Calculated properties

r2SCAN+D3(BJ) predicts that MoWNbSe6 (Cm) ((010) biaxial strain, ε = -2%) has a volume of 20 Å³/atom. PBEsol gives Y3P2 (R-3m) a lowest optical phonon at the zone centre (negative if imaginary) of 86.94 cm⁻¹. r2SCAN+D3(BJ) gives thiourea (CH4N2S) (Pnma) (uniaxially strained by -1.2% along [001]) a mean electron mass of 1.48 m_e. HSE06 gives V2WHf2Se10 (P-3m1) a density of states within about 0.4 eV of the Fermi level of 0.282 states/eV per atom, a spin polarisation near the Fermi level of 68.57 % and a largest spin moment on one atom of 1.422 μB. OFR2 gives MnFeZn2 (I4/mmm) (at 3 GPa) a calculated band gap of 0.0 eV. B3LYP gives Cd3Be3SSe5 (Cm) a calculated band gap of 2.8 eV. r2SCAN gives V5Ba5O14 (P-3m1) ((0001) biaxial strain, ε = +1%) a net moment of 0.3 μB/atom. r2SCAN predicts that AsOF (Cc) ((100) biaxial strain, ε = +3%) has a hole mass (harmonic mean over directions) of 1.699 m_e. r2SCAN+D3(BJ) predicts that C5H4N2O3S2 (P-1) (-2.4% biaxial strain in the (001) plane) has a lattice constant a of 5.635 Å, a lattice constant b of 7.173 Å, a lattice constant c of 9.205 Å, a density of 1.994 g/cm³, a mean distance to the nearest neighbour of 1.232 Å and a shortest distance from S to its first shell of neighbours of 1.734 Å. In experiments on C5H4N2O3S2 (P-1), a = 5.833, b = 7.459, c = 9.197 Å (293 K, X-ray diffraction, on the paper's own axes). r2SCAN gives Fe3Ir (P63/mmc) (+1.5% biaxial strain in the (0001) plane) a density of states within about 0.2 eV of the Fermi level of 1.234 states/eV per atom and a mean in-plane stress, positive in tension of 9.636 GPa. PBEsol gives ZnAg2Hf2F14 (C2/m) (under an applied pressure of 7.5 GPa) (remark: doubtful) a hole mass (harmonic mean over directions) of 2.130 m_e. rev-vdW-DF2 predicts that sulfur (S) (P21/c) (uniaxially strained by -1.2% along [001]) has a hole mass (harmonic mean over directions) of 1.155 m_e, an energy relative to the unstrained cell of 0.191 meV/atom and a uniaxial stress, positive in tension of -0.141 GPa. SCAN+rVV10 gives Ga5PtSc3 (P-62m) a density of states within about 0.2 eV of the Fermi level of 0.225 states/eV per atom. SevenNet-0 (machine-learned potential) gives PbCdO3 (R-3) a lowest optical phonon at the zone centre (negative if imaginary) of 79.46 cm⁻¹. PBEsol predicts that RhCs2Cl2Br4 (I4/mmm) has a density of states within about 0.2 eV of the Fermi level of 0.960 states/eV per atom, a spin polarisation near the Fermi level of -49.44 % and a largest spin moment on one atom of 0.438 μB. PET-OMAD-S (machine-learned potential) gives ε-indium sulfide (uniaxially strained by -1% along [11-20]) a volume of 22 Å³/atom. Experiment gives unstrained In2S3 (R-3c) a volume of 21.83 Å³/atom (diffraction). AM05 gives Ba2PtCuZn6 (Fm-3m) (remark: doubtful) a density of states within about 0.2 eV of the Fermi level of 0.631 states/eV per atom. HSE12 gives Pt9FeW2 (P4/mmm) a net moment of 0.2 μB/atom. r2SCAN+rVV10 predicts that tin selenide (SnSe) (P21/m) (uniaxially strained by -3% along [100]) has a volume of 27 Å³/atom. Experiment gives unstrained SnSe (Fm-3m) a volume of 27.27 Å³/atom (diffraction). PET-OMat-S+D3(BJ) (machine-learned potential) predicts that C3H9ClSi (P21/m) has a volume of 11 Å³/atom. When it is measured, the volume is 11.72 Å³/atom (157 K, diffraction). SCAN gives RuCs3O4 (I4/mmm) a calculated band gap of 0.0 eV. HLE17 gives cadmium diarsenide (CdAs2) (I4122) ((100) biaxial strain, ε = +0.8%) (remark: doubtful) a hole mass (harmonic mean over directions) of 0.288 m_e. Experiment gives unstrained CdAs2 (tetragonal, I4122) a hole mass of 0.094 m_e (single crystal, longitudinal, cyclotron resonance). HSE06 predicts that chalcopyrite CuBSe2 (I-42d) has a mean electron mass of 0.39 m_e. PET-OMAD-S+D3(BJ) (machine-learned potential) predicts that Sn3P4 (P-43m) (+1.6% biaxial strain in the (111) plane, other dimensions held) has an energy relative to the unstrained cell of 4.087 meV/atom and a mean in-plane stress, positive in tension of 1.713 GPa. PBEsol+DMFT predicts that ruthenium dioxide (RuO2) (P42/mnm) has a largest lasting moment of a d shell in the paramagnet of 0.690 μB, a largest instantaneous moment of a d shell of 1.676 μB and a mass enhancement of the quasiparticles of 1.692. HSE06 predicts that triiron boride (Fe3B) (Pnma) (uniaxially strained by +1% along [001]) has a net moment of 2.0 μB/atom. HSE06+D3(BJ) gives titanium diselenide (TiSe2) (P63/mmc) (remark: doubtful) a calculated band gap of 0.3 eV. When TiSe2 (1T, normal state (1x1x1), P-3m1) is measured, the band gap is 0.07 eV (300 K, earlier equilibrium experiments). HISS predicts that AgCu3 (Pmm2) has a calculated band gap of 0.0 eV. MACE-MPA-0 (machine-learned potential) gives UPd2Sn2 (I4/mmm) (remark: doubtful: it relaxed to a cell whose proportions differ from the given one's by over 8%) a volume of 22 Å³/atom. rev-vdW-DF2 predicts that AsF4 (P1) has a volume of 14 Å³/atom. r2SCAN gives magnesium telluride (MgTe) (F-43m) (uniaxially strained by -1.5% along [111]) a volume of 33 Å³/atom. In experiments on unstrained MgTe (P63mc), the volume is 33.00 Å³/atom (diffraction). PBEsol predicts that InRuMn2 (F-43m) has a density of 9.417 g/cm³, a mean distance to the nearest neighbour of 2.652 Å, a lattice constant a of 6.125 Å and a mean distance from the Ru site to its 8 nearest neighbours of 2.652 Å.